Calculated properties

Ba2MoO5 (space group I4cm) by r2SCAN (remark: without LO-TO splitting) => highest zone-center phonon 935 cm-1
wurtzite MgO (space group P63mc) by r2SCAN (remark: without LO-TO splitting) => highest zone-center phonon 540 cm-1 [measured: MgO (rocksalt, Fm-3m): highest zone-centre phonon 396.5 cm⁻¹ (single crystal, 295 K, infrared reflectance)]
Hf3(CN2)F10 (space group C2/m) by r2SCANh (remark: without LO-TO splitting) => highest zone-center phonon 2250 cm-1
K2HfO3 (space group Pmc21) by r2SCAN0 (remark: without LO-TO splitting) => highest zone-center phonon 800 cm-1
Ba6SrNi2O9 (space group I4mm) by r2SCAN+U (remark: without LO-TO splitting) => highest zone-center phonon 570 cm-1
Ca10Cr4O17(PO4)2 (space group P1) by PBEsol+U (remark: without LO-TO splitting) => highest zone-center phonon 1053 cm-1
ZrSnN2 (space group R-3m) by HSE06 (remark: without LO-TO splitting) => highest zone-center phonon 559 cm-1
Sr8Be2GeSi5B4O28 (space group P-4) by r2SCAN (remark: without LO-TO splitting) => highest zone-center phonon 1285 cm-1
MgZnSiO4 (space group Pnma) by r2SCAN (remark: without LO-TO splitting) => highest zone-center phonon 960 cm-1
Ca2BeSiF2 (space group P63/mmc) by r2SCAN (remark: without LO-TO splitting) => highest zone-center phonon 584 cm-1
Ti6O11 (space group P1) by r2SCAN+U (remark: without LO-TO splitting) => highest zone-center phonon 800 cm-1
Tl5TiF9 (space group Pmc21) by r2SCAN (remark: without LO-TO splitting) => highest zone-center phonon 587 cm-1
Al11O15N (space group P1) by r2SCANh (remark: without LO-TO splitting) => highest zone-center phonon 946 cm-1
BaSr3Mn4O12 (space group R-3m) by r2SCAN+U (remark: without LO-TO splitting) => highest zone-center phonon 763 cm-1
Sr(BrO3)2 (space group P21) by r2SCAN (remark: without LO-TO splitting) => highest zone-center phonon 838 cm-1
LaGdCuTiO6 (space group P-1) by r2SCAN+U (remark: without LO-TO splitting) => highest zone-center phonon 694 cm-1
LaTiTaO6 (space group P312) by r2SCANh (remark: without LO-TO splitting) => highest zone-center phonon 770 cm-1
H-type La2Si2O7 by r2SCAN0 (remark: without LO-TO splitting) => highest zone-center phonon 1066 cm-1
YAc3Be4O10 (space group P1) by r2SCAN (remark: without LO-TO splitting) => highest zone-center phonon 870 cm-1
BaSrSiO3(CN2) (space group R3c) by PBE0 (remark: without LO-TO splitting) => highest zone-center phonon 2203 cm-1
NaBa4Y2B8O18IBr2 (space group P42nm) by r2SCAN (remark: without LO-TO splitting) => highest zone-center phonon 1421 cm-1
Na2Zn4W4SiO16F6 (space group C2/m) by r2SCANh (remark: without LO-TO splitting) => highest zone-center phonon 938 cm-1
B1 MgTe by r2SCANh (remark: without LO-TO splitting) => highest zone-center phonon 142 cm-1 [measured: MgTe (phase not stated): zone-centre TO phonon 235 cm⁻¹ (300 K, Raman spectroscopy)]
La6O8(O2) (space group P-31m) by r2SCAN (remark: without LO-TO splitting) => highest zone-center phonon 981 cm-1
LaSbS3 (space group P21/m) by r2SCANh (remark: without LO-TO splitting) => highest zone-center phonon 378 cm-1
HoLuF6 (space group Fm-3m) by r2SCAN0 (remark: without LO-TO splitting) => highest zone-center phonon 621 cm-1
Mg2SnGeN4 (space group Pmn21) by r2SCAN (remark: without LO-TO splitting) => highest zone-center phonon 729 cm-1
LiSc(CN2)2 (space group C2/m) by HSE06 (remark: without LO-TO splitting) => highest zone-center phonon 2122 cm-1
chalcopyrite BeSiAs2 by r2SCANh (remark: without LO-TO splitting) => highest zone-center phonon 561 cm-1
TeSeO4 (space group Ima2) by HSE06 (remark: without LO-TO splitting) => highest zone-center phonon 862 cm-1
NaMg4V3O12 (space group I-42d) by r2SCAN (remark: without LO-TO splitting) => highest zone-center phonon 917 cm-1
Ra4Ba2Hf5TiO18 (space group C2/m) by r2SCAN (remark: without LO-TO splitting) => highest zone-center phonon 774 cm-1